We ran r2SCAN on La$_7$Al in P4/mmm and found that its net spin moment is 0.00 μB/atom.

When Li$_2$La$_3$O$_6$ in Fmmm is calculated with r2SCAN, the crystal density is 6.15 g/cm3, the energy relative to the most stable decomposition products is 79 meV/atom, the E$_{coh}$ is 5.90 eV/atom and the density of states at the Fermi level is 0.09 per eV per atom.

When rhombohedral AgBe₂AlS₄ in R3m is calculated with r2SCAN, the crystal density is 3.57 g/cm3, the energy relative to the most stable decomposition products is 45 meV/atom and the E$_{coh}$ is 4.26 eV/atom.

We ran r2SCAN+rVV10 on SbC$_2$H$_2$I$_3$ in P4/mmm and found that its net spin moment is 0.00 μB/atom.

We ran r2SCAN+rVV10 on SrGa$_2$SiS$_6$ in P1 and found that its formation energy per atom is -1.17 eV/atom.

We ran DD-r2SCANH with spin-orbit coupling on monoclinic LiSbP₂O₇ in P2₁ and found that its DD-r2SCANH minimum direct gap minus fundamental gap is 0.21 eV.

When K2Pb2O3 in I213 is calculated with r2SCAN, the high-frequency dielectric constant ε$_∞$ (r2SCAN) is 4.84.

When Na$_2$HgPb in F$\bar{4}$3m is calculated with LDA, the net spin moment is 0.00 μB/atom.

When Tc$_2$Al$_2$Ge in P3m1 is calculated with r2SCAN, the maximum local magnetic moment is 0.55 Bohr magnetons, the volume magnetization μ$_{0M}$ is 0.18 T, the abs((N_↑ − N_↓)/(N_↑ + N_↓)) at E$_F$ is 14 % and the energy advantage of parallel spin alignment over the best alternative arrangement is 13.2 meV per magnetic atom.

When BaSrTa$_2$O$_7$ in Immm is calculated with r2SCAN+rVV10, the net spin moment is 0.00 μB/atom.

When ScSbO$_4$ in P2/c is calculated with r2SCAN, the computed E$_g$^dir is 3.71 eV.

We ran r2SCAN+rVV10 on SrCaGe in Pnma and found that its V/N is 30.1 Å^3/atom. In the lab, it shows a volume of 30.77 Å³/atom (diffraction).